As1 Cl3 Cu3 (space group Pm) / HSE06 / volume 21.9 Å³/atom
Al1 Cr2 O6 Sc1 (space group R3) / CHGNet 0.3.0 (machine-learned potential) / volume 10.3 Å³/atom
C$_{7}$H$_{5}$NO$_{5}$ (space group P$\bar{1}$), under biaxial strain of +0.8% in the (100) plane / PET-OMat-S+D3(BJ) (machine-learned potential) / volume 9.9 Å³/atom [measured: unstrained C7H5NO5 (P-1): volume 9.91 Å³/atom (120 K, diffraction)]
Au1 In1 (space group Pnma) / PBEsol / volume 20.7 Å³/atom
CO2 (space group R-3c), at 2 GPa / PET-MAD-S 1.6+D3(BJ) (machine-learned potential) / volume 12.4 Å³/atom [measured: CO2 (Pa-3) at ambient pressure: volume 14.82 Å³/atom (150 K, diffraction)]
Cu1 Ga2 Hf1 (space group Cmcm) / r²SCAN+D3(BJ) / volume 15.4 Å³/atom
Al1 B2 N3 (space group P6$_{3}$mc) / r²SCAN+D4 / volume 7.4 Å³/atom
F3 Pt1 Tl1 (space group Pm$\bar{3}$m) / r²SCAN / volume 16.3 Å³/atom
C1 Cl1 N1 (space group Pmmn), 3 GPa / PET-OMat-S+D3(BJ) (machine-learned potential) / volume 16.4 Å³/atom [measured: C1 Cl1 N1 (Pmmn) at ambient pressure: volume 21.63 Å³/atom (diffraction)]
Co10 Nb1 Ti1 (space group P312), 1.5 GPa / r²SCAN (remark: doubtful) / volume 11.5 Å³/atom
C4 N5 S3 (space group P$\bar{1}$), [010] axis strained uniaxially by -1% / r²SCAN+D3(BJ) / volume 13.5 Å³/atom [measured: unstrained C4 N5 S3 (P-1): volume 13.91 Å³/atom (293 K, diffraction)]
Ca1 Cd1 H1 P1 (space group P6$_{3}$mc), under biaxial strain of +1% in the (0001) plane / r²SCAN-L / volume 19.2 Å³/atom
F6 In1 Tl1 (space group P$\bar{3}$) / HSE06 / volume 16.6 Å³/atom
Al2 Ga2 P3 Sb1 (space group R3m) / MS-B86bl / volume 22.8 Å³/atom
C$_{4}$H$_{4}$Cl$_{2}$HgN$_{2}$O (space group P2$_{1}$/c), 4.5 GPa / rVV10 / volume 11.3 Å³/atom [measured: C4H4Cl2HgN2O (P21/c) at ambient pressure: volume 13.60 Å³/atom (295 K, diffraction)]
As2 Ni8 P1 (space group C2/m), under biaxial strain of +0.8% in the (001) plane / PBEsol / volume 11.3 Å³/atom